compound & space group & case & method & result & measured \\
\hline
orthorhombic stannous selenide & No. 62 & two-dimensional crystal, thickness of 2 layers & DFT (PBE) & electron affinity (EA) 3.69 eV & SnSe (orthorhombic (GeS-type, Pnma)): electron affinity = 4.03 eV ((100) face, photoemission plus optical absorption) \\
ordered Zr0.25Ti0.75O2 & No. 65 & neutral Zr on the Ti site (Zr_Ti) (site 2 of 2), 24-atom supercell, referenced to the pure elements & DFT (PBEsol) & defect formation energy -0.83 eV & - \\
ReSi & P213 & (001) surface, 7.1 Å film & r²SCAN+rVV10 & DOS within ~0.2 eV of E_F 0.677 states/eV per atom & - \\
(001) barium monosilicide surface & No. 63 & slab thickness = 10.2 Å & PBE+D3(BJ) & DOS within ~0.2 eV of E_F 0.762 states/eV per atom & - \\